First-principles data

| Crystal | Symmetry | System | Theory | Remark | Result | measured |
|---|---|---|---|---|---|---|
| Cu2HgIn2S5 | Cm | - | BEEF-vdW | - | ΔHf -0.44 eV/atom | - |
| AuCuIn2Te4 | I-42m, No. 121 | - | TM | - | ΔHf -0.13 eV/atom | - |
| MgLiCuSnS4 | I-4, No. 82 | +3% biaxial strain in the (001) plane | DFT (r2SCAN) | - | lowest optical phonon frequency at Γ (imaginary shown as negative) 84.65 1/cm | - |
| ordered In0.5Ga1.5STe2 | P1, No. 1 | - | DFT-PBEsol | - | electron effective mass 0.22 m_0 | - |
| PtAlGe | F-43m, No. 216 | - | hybrid DFT (HSE06) | - | lowest optical phonon frequency at Γ (imaginary shown as negative) 169.6 1/cm | - |
| ordered Mg0.5Zn0.5O | Pmmn, No. 59 | +2% biaxial strain in the (100) plane | PET-MAD-S 1.6 (machine-learned potential) | - | orientation-averaged phonon thermal conductivity at 300 K 8.517 W m-1 K-1; average κL at 300 K (isotopically pure) 8.622 W m-1 K-1 | - |
| CdSn2I6 | C2/m, No. 12 | -1% uniaxial strain along [100] | hybrid DFT (HSE06) | - | theoretical minimum direct energy gap 2.544 eV | - |
| GeSiO4 | I41md | -2% uniaxial strain along [110] | PBE0 | - | theoretical minimum direct energy gap 6.107 eV | - |
| HgZn2Te3 | C2 | - | DFT (r2SCAN) | - | lattice constant a 7.823 Å; b-axis lattice constant 4.276 Å; unit-cell parameter c 10.11 Å; calculated density 7.032 g cm⁻³; mean nearest-neighbour (NN) spacing 2.676 Å; lattice angle β of the conventional cell 93.77 deg | - |
| ordered Sn0.25Ge0.25Si0.5O2 | Cmm2, No. 35 | - | PET-OMAD-S (machine-learned potential) | without LO-TO splitting | highest-frequency Γ mode without LO–TO splitting 860 1/cm | - |
| Ba3SrAg4Se6 | Cm | - | OFR2 | - | ΔHf -1.30 eV/atom | - |
| ordered In0.5Al0.5P | I-42d, No. 122 | -3% biaxial strain in the (001) plane | HISS+SOC | - | theoretical E_gap 2.49 eV | In0.5Al0.5P (zincblende random alloy, F-43m): smallest direct gap 2.6 eV (film, low-temperature optical absorption) |
| CsYSe2 | R3m, No. 160 | - | DFT-PBEsol | without LO-TO splitting | highest-frequency Γ mode without LO–TO splitting 205 1/cm | - |
| CsBrF2 | R-3m | - | DFT (r2SCAN) | - | lowest optical phonon frequency at Γ (imaginary shown as negative) 73.81 1/cm; one-third of the trace of the high-frequency dielectric tensor 2.591; static refractive index n(0) averaged over directions 1.610; birefringence (ne − no) 0.225 | - |
| ZrSn3S6Se2 | R-3m, No. 166 | - | DFT-PBEsol | - | ΔHf -0.65 eV/atom | - |
| ordered MgGa1.5Al0.5O4 | R3m, No. 160 | -2.25% biaxial strain in the (0001) plane | PET-OMAD-S (machine-learned potential) | - | volume 9.8 Å³/atom | - |